Computed values

When AlGa$_3$P$_2$AsSb (Pmm2, No. 25) is calculated with r²SCAN, the volume is 23 Å³/atom.

We ran PBEsol on Zn2TaN3 (Cmc21) and found that its calculated band gap is 2.2 eV. As measured, Zn2TaN3 (alloy, P63mc) has a band gap of 2.4 eV (film, UV-Vis absorption).

We ran r²SCAN on Cd$_2$MgS$_2$Te (P3m1, No. 156) and found that its calculated smallest direct gap is 0.617 eV.

When CsLiZnO$_2$ (I$\bar{4}$m2, No. 119) is calculated with WC, the mean electron effective mass is 0.32 m_e.

We ran r²SCAN on LaAuO (P4/nmm) and found that its hole mass (harmonic mean over directions) is 0.546 m_e.

We ran vdW-DF3-opt2 on Mg$_2$Zn$_2$STe$_3$ (Cm, No. 8) and found that its hole mass (harmonic mean over directions) is 0.300 m_e.

When BaMgLa$_2$O$_5$ (Immm, No. 71) is calculated with MACE-MPA-0 (machine-learned potential), the bulk modulus is 111 GPa.

When Rb$_2$TaSI$_5$ (I4mm, No. 107) is calculated with r²SCAN (remark: without LO-TO splitting), the highest zone-center phonon frequency is 482 cm-1.

We ran rSCAN on ScYInGa (P4mm, No. 99) (fixed LaYInGa cell) and found that its density of states within about 0.2 eV of the Fermi level is 0.648 states/eV per atom and its mean Fermi velocity is 4.278 10⁵ m/s.

When Al$_3$P$_2$As (C222, No. 21) is calculated with r²SCAN, the lowest optical phonon at the zone centre (negative if imaginary) is 112.7 cm⁻¹, the mean lattice thermal conductivity at 300 K is 45.96 W/(m K) and the mean lattice thermal conductivity at 300 K with a single isotope of each element is 45.96 W/(m K).

We ran HSE06 on HfPd$_3$Zn$_2$ (P4/mmm, No. 123) and found that its volume is 16 Å³/atom.

When Ge2SSe2Te (P3m1) is calculated with r2SCAN+rVV10 (remark: without LO-TO splitting), the highest zone-center phonon frequency is 329 cm-1.

We ran HSE06 on ordered Sc$_{0.5}$Al$_{0.5}$N (R$\bar{3}$m, No. 166) (P = 2.5 GPa) and found that its calculated smallest direct gap is 3.838 eV.

When LiFeBr4 (I-4) (on the lattice of LiFeCl4) is calculated with PBEsol, the lowest optical phonon at the zone centre (negative if imaginary) is 46.42 cm⁻¹.

We ran HSE06 on Ta3Nb2 (R-3m) and found that its volume is 18 Å³/atom.

When ordered Zr$_{0.25}$Ti$_{0.75}$Cu (P4mm, No. 99) is calculated with PBEsol (remark: without LO-TO splitting), the highest zone-center phonon frequency is 287 cm-1.

We ran r²SCAN on MgZn$_2$SSe$_2$ (Immm, No. 71) and found that its density is 5.174 g/cm³, its mean distance to the nearest neighbour is 2.603 Å, its lattice constant a is 3.754 Å, its lattice constant b is 5.240 Å, its lattice constant c is 11.26 Å and its mean distance from the Zn site to its 6 nearest neighbours is 2.630 Å.

We ran r²SCAN on InGa$_2$Al$_2$As$_5$ (Imm2, No. 44) and found that its formation energy is -0.5 eV/atom.

We ran HSE06 on Ga$_2$Se$_2$Te (I4$_1$md, No. 109) (ε$_{biax}$ = -3% in the (110) plane) and found that its volume is 28 Å³/atom. Measurements on unstrained Ga2Se2Te (I41md) find a volume of 28.26 Å³/atom (diffraction).

When Pt$_2$Pd$_3$ (I4/mmm, No. 139) (ε$_{biax}$ = +1% in the (110) plane) is calculated with r²SCAN, the volume is 15 Å³/atom.

When MoP (P-6m2) (+1% biaxial strain in the (11-20) plane) is calculated with PBEsol (remark: without LO-TO splitting), the highest zone-center phonon frequency is 403 cm-1. As measured, unstrained MoP (P-6m2) has a highest zone-centre phonon of 409 cm⁻¹ (single crystal, Raman at room temperature).

When Ni$_4$Mg$_3$In$_5$ (P$\bar{4}$3m, No. 215) is calculated with PBEsol, the bulk modulus is 80 GPa.

When HfAuAl (F$\bar{4}$3m, No. 216) is calculated with r²SCAN, the volume is 20 Å³/atom.

We ran optB86b-vdW on Rb$_2$LuScS$_4$ (P$\bar{3}$m1, No. 164) and found that its mean electron effective mass is 0.75 m_e.